Calculated properties

Compound, Symmetry, System, lab value, Method, Result
Re4TiW5, "R-3m, rhombohedral", -, -, DFT (r2SCAN), compression modulus 326 GPa
Li3Mo2N4, "P-6m2, hexagonal", -, -, DFT (r2SCAN), volumetric mass density 5.45 g/cm3; cohesive energy Ec 4.65 eV/atom; density of states at the Fermi level 0.21 per eV per atom
sodium hexafluoroaluminate, "R3, rhombohedral", -, Na3AlF6 (P21/c): volume 11.72 Å³/atom (diffraction), DFT (r2SCAN), average volume per atom 12 Å³/atom
Mg5SbSi, "P4/mmm, tetragonal", -, -, DFT (r2SCAN), shear modulus G 19 GPa; modulus of elasticity in tension 49 GPa
CdO4Sc2, "Cmcm, orthorhombic", -, -, DFT (r2SCAN), theoretical direct gap Eg^dir 3.72 eV
PrTbTe2, "R-3m, rhombohedral", -, -, r2SCAN+rVV10, shear modulus G 26 GPa; modulus of elasticity in tension 69 GPa
(1 0 0) Nb2Ni surface, "I4/mcm, tetragonal", ISPIN = 1, -, DFT (r2SCAN), E_vac − EF 3.6 eV
HgBe3Br8, Cc, -, -, DFT (r2SCAN), volumetric mass density 2.05 g/cm3; energy relative to competing phases 31 meV/atom; cohesive energy Ec 2.86 eV/atom